DFT results

According to r2SCAN+rVV10, orthorhombic Bi₃GeS₆ (space group Cmc2₁, orthorhombic) has a volume per atom of 25.1 Å³ per atom.
According to r²SCAN, monoclinic AsPSnZn (space group Cc, monoclinic) has a volume per atom of 23.9 Å³ per atom.
According to r2SCAN+rVV10, orthorhombic BaCuScSe₃ (space group Cmcm, orthorhombic) has a volume per atom of 23.7 Å³ per atom.
At the r²SCAN level, hexagonal CLi₁₈O₃₆Ta₁₈ (space group P-6m2, hexagonal) (spin-restricted) shows a volume per atom of 9.6 Å³ per atom.
According to r²SCAN, orthorhombic As₃GaGeZn (space group P222₁, orthorhombic) has a volume per atom of 22.6 Å³ per atom.
At the r²SCAN level, rhombohedral Mn₃Se₆W (space group R3, rhombohedral) shows a volume per atom of 21.6 Å³ per atom.
According to r²SCAN, cobalt triphosphide skutterudite has a volume per atom of 14.2 Å³ per atom. Measurements on it find a volume of 14.33 Å³/atom (diffraction).
At the r²SCAN level, A15 niobium shows a volume per atom of 18.5 Å³ per atom. As measured, Nb (Im-3m) has a volume of 18.07 Å³/atom (diffraction).
At the r²SCAN level, monoclinic BeNb₂Si (space group P2₁/m, monoclinic) shows a volume per atom of 14.2 Å³ per atom.
At the r2SCAN+rVV10 level, half-Heusler NiSbSc shows a volume per atom of 18.5 Å³ per atom.
At the r2SCANh level, monoclinic Hf₇N₁₆Sr₈V (space group C2/m, monoclinic) shows a volume per atom of 14.0 Å³ per atom.
According to r²SCAN, Zn7IrO4(O2)6 (space group P1) has a volume per atom of 9.8 Å³ per atom.
According to r²SCAN, CaLa2Ni6 (space group P-3m1) has a volume per atom of 15.8 Å³ per atom.
At the r²SCAN level, tetragonal AlSe₂Tl (space group I4/mcm, tetragonal) shows a volume per atom of 26.6 Å³ per atom.
According to r²SCAN, Zr32C31S (space group Pm-3m) (no spin) has a volume per atom of 13.2 Å³ per atom.
According to r²SCAN, orthorhombic ZnV₂O₆ (zinc metavanadate) (space group Pbcn, orthorhombic) has a volume per atom of 10.0 Å³ per atom. Measurements on ZnV2O6 (C2) find a volume of 11.07 Å³/atom (diffraction).